Calculated properties

With PBE, we obtain for bcc K (ε = +2% along [110], all other strain components zero) a density of states within about 0.2 eV of the Fermi energy of 0.742 states/eV per atom and an average vF of 8.340 10⁵ m/s. Calculations on rock-salt TiN in Fm-3m with PBE yield a density of states within about 0.2 eV of the Fermi energy of 0.426 states/eV per atom, an average vF of 6.998 10⁵ m/s, an isotropically averaged Drude plasma energy of 7.641 eV and a (ρλ)_avg over directions of 6.085 10⁻¹⁶ Ω m². In experiments on it, the plasma energy is 7 eV. Calculations on NaCuSi in P63/mmc, #194 with LDA yield a density of states within about 0.2 eV of the Fermi energy of 0.551 states/eV per atom. With r2SCAN, we obtain for CaAl6 in Pm-3m, #221 a density of states within about 0.2 eV of the Fermi energy of 0.129 states/eV per atom. Calculations on B2 MgAg (pressurized to 2.5 GPa) with PBEsol yield a density of states within about 0.2 eV of the Fermi energy of 0.271 states/eV per atom, an average vF of 12.76 10⁵ m/s, a G_VRH of 35.03 GPa, a Young's modulus (Voigt–Reuss–Hill average) of 92.30 GPa, an elastic stiffness c11 of 103.8 GPa and an elastic stiffness c12 of 74.40 GPa. Measurements on MgAg (beta', Pm-3m) at ambient pressure find a C11 of 85.35 GPa (single crystal, 200 K). Measurements on MgAg (Pm-3m) find a C12 of 56.4 GPa (at 300 K, by ultrasonic pulse-echo, on a single crystal). With PBE, we obtain for In3N2P in P3m1, #156 a density of states within about 0.2 eV of the Fermi energy of 0.119 states/eV per atom. Calculations on CsCl-type MgLa (-2% [001] uniaxial strain) with LDA yield a density of states within about 0.2 eV of the Fermi energy of 0.945 states/eV per atom, an average vF of 3.964 10⁵ m/s, a strain-induced change in total energy of 0.786 meV atom⁻¹ and a stress along the uniaxial loading direction (positive for tension) of -0.468 GPa. Calculations on Cu in Fm-3m (+0.8% biaxial strain in the (001) plane) with r2SCAN yield a density of states within about 0.2 eV of the Fermi energy of 0.285 states/eV per atom, an average vF of 11.40 10⁵ m/s, an isotropically averaged Drude plasma energy of 9.260 eV, an intraband plasma frequency ωp (E ∥ ab) of 9.267 eV, a c-axis Drude plasma frequency of 9.245 eV and a (ρλ)_avg over directions of 6.594 10⁻¹⁶ Ω m². In the lab, unstrained Cu (Fm-3m) shows a plasma energy of 8.9 eV and a plasma energy of 8.7 eV (Drude fit with constant interband permittivity). Calculations on TiWN in I41md, #109 with r2SCAN yield a density of states within about 0.2 eV of the Fermi energy of 0.492 states/eV per atom, a G_VRH of 135.1 GPa, a Young's modulus (Voigt–Reuss–Hill average) of 348.8 GPa, an elastic stiffness c11 of 517.3 GPa, an elastic stiffness c12 of 166.7 GPa and an elastic stiffness c13 of 186.4 GPa. Calculations on AlB2-type TaB2 (-1% (11-20) biaxial strain) with PBE yield a density of states within about 0.2 eV of the Fermi energy of 0.335 states/eV per atom, an average vF of 8.713 10⁵ m/s, a strain-induced change in total energy of 3.544 meV atom⁻¹ and a mean biaxial stress (tension positive) of -6.490 GPa. With r2SCAN, we obtain for cubic Laves phase SrRh2 a density of states within about 0.2 eV of the Fermi energy of 1.028 states/eV per atom. Calculations on LiPd7 in Fm-3m, #225 with PBEsol yield a density of states within about 0.2 eV of the Fermi energy of 1.473 states/eV per atom. Calculations on TaMo2 in I4/mmm, #139 with PBEsol yield a density of states within about 0.2 eV of the Fermi energy of 0.429 states/eV per atom, an average vF of 7.964 10⁵ m/s, a G_VRH of 116.5 GPa, a Young's modulus (Voigt–Reuss–Hill average) of 304.1 GPa, an elastic stiffness c11 of 456.7 GPa and an elastic stiffness c12 of 161.8 GPa. Calculations on Nb2C in P-3m1, #164 (pressurized to 6 GPa) with r2SCAN yield a density of states within about 0.2 eV of the Fermi energy of 0.344 states/eV per atom, an average vF of 3.466 10⁵ m/s, an isotropically averaged Drude plasma energy of 3.220 eV, an intraband plasma frequency ωp (E ∥ ab) of 3.125 eV, a c-axis Drude plasma frequency of 3.403 eV and a (ρλ)_avg over directions of 24.44 10⁻¹⁶ Ω m². Calculations on B2 TiRu in Pm-3m, #221 with PBEsol yield a density of states within about 0.2 eV of the Fermi energy of 0.253 states/eV per atom, an average vF of 7.357 10⁵ m/s, an isotropically averaged Drude plasma energy of 4.968 eV and a (ρλ)_avg over directions of 14.53 10⁻¹⁶ Ω m². Calculations on hexagonal close-packed Os with optB86b-vdW yield a density of states within about 0.2 eV of the Fermi energy of 0.612 states/eV per atom, an average vF of 7.804 10⁵ m/s, an isotropically averaged Drude plasma energy of 8.454 eV, an intraband plasma frequency ωp (E ∥ ab) of 7.954 eV, a c-axis Drude plasma frequency of 9.375 eV and a (ρλ)_avg over directions of 5.519 10⁻¹⁶ Ω m². Calculations on rock-salt ZrN in Fm-3m (+2.25% shear strain between [110] and [001]) with PBE yield a density of states within about 0.2 eV of the Fermi energy of 0.339 states/eV per atom, an average vF of 9.892 10⁵ m/s, an isotropically averaged Drude plasma energy of 8.627 eV, a (ρλ)_avg over directions of 6.787 10⁻¹⁶ Ω m², a strain-induced change in total energy of 2.332 meV atom⁻¹ and a shearing stress (τ) of 2.734 GPa. Measurements on ZrN (Fm-3m) find a plasma energy of 7.66 eV (film, 295 K, Drude-Lorentz fit to published optical spectra). Calculations on CsCl-type RuAl (applied [110]–[001] shear of +4.5%) with r2SCAN yield a density of states within about 0.2 eV of the Fermi energy of 0.753 states/eV per atom, an average vF of 5.765 10⁵ m/s, an isotropically averaged Drude plasma energy of 7.974 eV, a (ρλ)_avg over directions of 5.626 10⁻¹⁶ Ω m², a strain-induced change in total energy of 11.32 meV atom⁻¹ and a shearing stress (τ) of 6.117 GPa. With PBEsol, we obtain for ZrS in P-6m2 (on the lattice of TiS) a density of states within about 0.2 eV of the Fermi energy of 0.193 states/eV per atom and an average vF of 2.759 10⁵ m/s. With PBEsol, we obtain for PtZn in P4/mmm, #123 (keeping the NiZn lattice) a density of states within about 0.2 eV of the Fermi energy of 0.175 states/eV per atom, an average vF of 13.05 10⁵ m/s, an isotropically averaged Drude plasma energy of 8.487 eV, an intraband plasma frequency ωp (E ∥ ab) of 7.494 eV, a c-axis Drude plasma frequency of 10.19 eV and a (ρλ)_avg over directions of 9.240 10⁻¹⁶ Ω m². Calculations on MgAg2Cd in Fm-3m with PBEsol yield a density of states within about 0.2 eV of the Fermi energy of 0.263 states/eV per atom, an average vF of 13.67 10⁵ m/s, a G_VRH of 24.80 GPa, a Young's modulus (Voigt–Reuss–Hill average) of 67.93 GPa, an elastic stiffness c11 of 94.08 GPa and an elastic stiffness c12 of 83.11 GPa. Calculations on YPd2In in Fm-3m (on the lattice of YAu2In) with r2SCAN yield a density of states within about 0.2 eV of the Fermi energy of 0.494 states/eV per atom and an average vF of 7.051 10⁵ m/s. With r2SCAN, we obtain for LuRu2Si2 in I4/mmm, #139 a density of states within about 0.2 eV of the Fermi energy of 0.451 states/eV per atom, an isotropically averaged Drude plasma energy of 4.695 eV, an intraband plasma frequency ωp (E ∥ ab) of 4.315 eV, a c-axis Drude plasma frequency of 5.375 eV, a (ρλ)_avg over directions of 13.18 10⁻¹⁶ Ω m² and a basal-plane resistivity scaling figure of merit (ρ0λ) of 15.64 10⁻¹⁶ Ω m². Calculations on HfTaC in P3m1, #156 with PBE yield a density of states within about 0.2 eV of the Fermi energy of 0.917 states/eV per atom and an average vF of 3.066 10⁵ m/s. With r2SCAN, we obtain for ZrWAlC in P63mc, #186 a density of states within about 0.2 eV of the Fermi energy of 0.462 states/eV per atom. With r2SCAN, we obtain for B2 ScCd a density of states within about 0.2 eV of the Fermi energy of 0.861 states/eV per atom, an average vF of 4.060 10⁵ m/s, an isotropically averaged Drude plasma energy of 4.390 eV and a (ρλ)_avg over directions of 11.76 10⁻¹⁶ Ω m². Calculations on ordered Sn0.5Ge0.5 in F-43m, #216 with LDA yield a density of states within about 0.2 eV of the Fermi energy of 0.060 states/eV per atom. Calculations on hexagonal close-packed Ti with PW91 yield a density of states within about 0.2 eV of the Fermi energy of 1.102 states/eV per atom, an average vF of 2.483 10⁵ m/s, an isotropically averaged Drude plasma energy of 3.821 eV, an intraband plasma frequency ωp (E ∥ ab) of 3.770 eV, a c-axis Drude plasma frequency of 3.919 eV and a (ρλ)_avg over directions of 11.66 10⁻¹⁶ Ω m². When it is measured, the plasma energy is 2.52 eV (Drude fit by eye to infrared optical constants). Calculations on Pt2Cu3 in P-3m1, #164 with PBEsol (remark: doubtful) yield a density of states within about 0.2 eV of the Fermi energy of 0.713 states/eV per atom. Calculations on TiGeSb in P4/nmm, #129 with PBEsol yield a density of states within about 0.2 eV of the Fermi energy of 0.426 states/eV per atom, an isotropically averaged Drude plasma energy of 4.000 eV, an intraband plasma frequency ωp (E ∥ ab) of 4.625 eV, a c-axis Drude plasma frequency of 2.287 eV, a (ρλ)_avg over directions of 16.72 10⁻¹⁶ Ω m² and a basal-plane resistivity scaling figure of merit (ρ0λ) of 12.55 10⁻¹⁶ Ω m². Calculations on hcp Cd in P63/mmc (-0.8% uniaxial strain along [0001]) with PBE yield a density of states within about 0.2 eV of the Fermi energy of 0.262 states/eV per atom, an average vF of 12.82 10⁵ m/s, an isotropically averaged Drude plasma energy of 7.779 eV, an intraband plasma frequency ωp (E ∥ ab) of 7.627 eV, a c-axis Drude plasma frequency of 8.074 eV and a (ρλ)_avg over directions of 12.27 10⁻¹⁶ Ω m². With r2SCAN, we obtain for body-centered cubic Rb (+1.6% biaxial strain in (001), no Poisson relaxation) a density of states within about 0.2 eV of the Fermi energy of 0.833 states/eV per atom, an average vF of 8.194 10⁵ m/s, an isotropically averaged Drude plasma energy of 3.770 eV, an intraband plasma frequency ωp (E ∥ ab) of 3.774 eV, a c-axis Drude plasma frequency of 3.763 eV and a (ρλ)_avg over directions of 27.13 10⁻¹⁶ Ω m². Measurements on unstrained Rb (Im-3m) find a plasma energy of 3.65 eV (from optical plasma edge, core polarisation neglected).